With DFT-r2SCAN, we obtain for Ni6Te3Se (space group R3) (in the Pd6Te3Se lattice) an average nearest-neighbour interatomic distance of 2.504 Å and an average of the 8 shortest interatomic distances from the Ni site of 2.734 Å. Calculations on ReMo2Mn (space group F-43m) with MACE-MPA-0 (machine-learned potential) (remark: not the ground state) yield a minimum optical phonon frequency ω_min at the Γ point (imaginary modes negative) of 149.6 cm-1. With AK13, we obtain for BaCu2HfS4 (space group I222) a mean high-frequency relative permittivity of 5.207 and an orientationally averaged refractive index in the long-wavelength limit of 2.282. Calculations on Y2In3Ga3P8 (space group P3m1) with SCAN (remark: doubtful: it includes the strain energy of another functional's geometry) yield an enthalpy of formation of -0.5 eV atom⁻¹. With PET-OMAD-S (machine-learned potential), we obtain for Sc3Sb2Se (space group Immm) (-2.4% axial strain in the [100] direction) a minimum optical phonon frequency ω_min at the Γ point (imaginary modes negative) of 54.23 cm-1. With N12, we obtain for barium metaniobate (BaNb2O6) (space group Pbam) a calculated band gap of 2.8 eV. When BaNb2O6 (C2221) is measured, the band gap is 3.77 eV (powder, diffuse reflectance). Calculations on Li2Na2STe (space group P4mm) with DFT-HSE06 yield a calculated band gap of 2.0 eV. With DFT-PBEsol, we obtain for CuFe2IO6 (space group R3) a calculated direct gap Eg,dir of 0.362 eV. Calculations on LaIn2HgSi (space group I4mm) with DFT-PBEsol yield a minimum optical phonon frequency ω_min at the Γ point (imaginary modes negative) of 47.69 cm-1. With PET-OMat-S (machine-learned potential), we obtain for rutile germanium(IV) oxide (space group P4_2/mnm) (-2% axial strain in the [110] direction) a volume of 10 Å^3/atom. As measured, unstrained GeO2 (P42/mnm) has a volume of 9.23 Å³/atom (diffraction). Calculations on potassium dioxodithiomolybdate (K2MoO2S2) (space group C2/c) with DFT-HSE06 yield a minimum optical phonon frequency ω_min at the Γ point (imaginary modes negative) of 42.60 cm-1. Calculations on Cd4SSe3 (space group R3m) with Stillinger-Weber (force field) yield a volume of 27 Å^3/atom. Calculations on zinc telluride (ZnTe) (space group P4_2/mnm) with DFT-PBEsol (remark: without LO-TO splitting) yield a highest-frequency Γ mode without LO–TO splitting of 198 cm-1. In the lab, ZnTe (zinc blende, F-43m) shows a highest zone-centre phonon of 177 cm⁻¹ (single crystal, 300 K, off-resonance Raman). With DFT-r2SCAN, we obtain for SrK2SiS3Se (space group P1) (remark: without LO-TO splitting) a highest-frequency Γ mode without LO–TO splitting of 512 cm-1. With DFT (LDA), we obtain for Al2AsSb (space group Pmm2) an enthalpy of formation of -0.3 eV atom⁻¹. Calculations on AlGa2P2Sb (space group Cm) with DFT-PBEsol (remark: doubtful: it relaxed to a cell whose proportions differ from the given one's by over 8%) yield a volume of 23 Å^3/atom.